Simulation summary

At the HSE06 hybrid DFT level, MgZn3S4 [P3m1, no. 156] shows a formation energy of -1.1 eV per atom.
According to GGA-PBEsol, AgYGaSn [Pmmm, no. 47] (at the lattice parameters of MgYGaSn) has a density of states within about 0.2 eV of the Fermi level of 0.395 states/eV per atom, a mean Fermi velocity of 7.334 10⁵ m/s, a Drude plasma energy (mean over directions) of 5.587 eV and a resistivity times mean free path, ρλ (mean over directions) of 13.33 10⁻¹⁶ Ω m².
At the PBEsol on HSE06 bands + SOC level, AlB2N3 [P3m1, no. 156] (under 1.5 GPa) shows an electron mobility at 300 K (mean over directions) of 358.5 cm²/(V s), an electron mobility at 300 K (in the basal plane) of 300.3 cm²/(V s), an electron mobility at 300 K (along c) of 475.0 cm²/(V s), a hole mobility at 300 K (mean over directions) of 40.41 cm²/(V s), a hole mobility at 300 K (in the basal plane) of 56.11 cm²/(V s) and a hole mobility at 300 K (along c) of 9.019 cm²/(V s).
At the HSE06 hybrid DFT level, HgZn2CdSSe3 [Cm] shows a density of 5.888 g/cm³, a mean distance to the nearest neighbour of 2.472 Å, a lattice constant a of 13.76 Å, a lattice constant b of 4.116 Å, a lattice constant c of 7.203 Å and a β of the conventional cell of 99.83 °.
According to r2SCAN meta-GGA, RhPt2Zn [Cmmm, no. 65] (under biaxial strain of -3% in the (001) plane) has a lattice constant a of 5.350 Å, a lattice constant b of 7.367 Å, a lattice constant c of 2.831 Å, a density of 16.62 g/cm³, a mean distance to the nearest neighbour of 2.675 Å and a shortest distance from Zn to its first shell of neighbours of 2.675 Å.
According to r2SCAN meta-GGA, NiCuAl [Imm2, no. 44] has a density of states within about 0.2 eV of the Fermi level of 0.436 states/eV per atom, a mean Fermi velocity of 6.470 10⁵ m/s, a Drude plasma energy (mean over directions) of 7.008 eV and a resistivity times mean free path, ρλ (mean over directions) of 7.187 10⁻¹⁶ Ω m².
At the MACE-MPA-0 (machine-learned potential) level, SrAu2SiSSe3 [P1, no. 1] shows a volume of 28 Å³ per atom.
At the HSE06 hybrid DFT level, K2NaLiSSe [Pmm2, no. 25] (under biaxial strain of +1% in the (100) plane) shows a calculated band gap of 3.4 eV.
According to r2SCAN-L, MoCu2 [Fd-3m, no. 227] has a density of states within about 0.2 eV of the Fermi level of 0.876 states/eV per atom.
According to HISS, K3RbAu2Sb2 [Pm] has a calculated band gap of 1.6 eV.
At the rVV10 level, Sc3BiSeTe5 [Cm, no. 8] ((100) in-plane biaxial strain of +2%, no out-of-plane cell relaxation) shows a lowest optical phonon at the zone centre (negative if imaginary) of 38.11 cm⁻¹.
At the r2SCAN+D3(BJ)-ATM level, CuZn2AlS4 [I-42m, no. 121] shows a formation energy of -1.0 eV per atom.
At the HSE06 hybrid DFT level, CsKH2Br4 [I422, no. 97] shows a formation energy of -1.1 eV per atom.
At the TM level, MgZn2O3 [I-4m2, no. 119] (under 2 GPa) shows a calculated smallest direct gap of 1.375 eV. Experiment gives MgZn2O3 (alloy, P63mc) a band gap of 3.99 eV (film, optical transmission).
At the vdW-DF2 level, La2LiCuZn4 [Amm2, no. 38] shows a volume of 22 Å³ per atom.
At the PET-OMAD-S (machine-learned potential) level, Nb2Si [P-62m, no. 189] shows a formation energy of -0.6 eV per atom.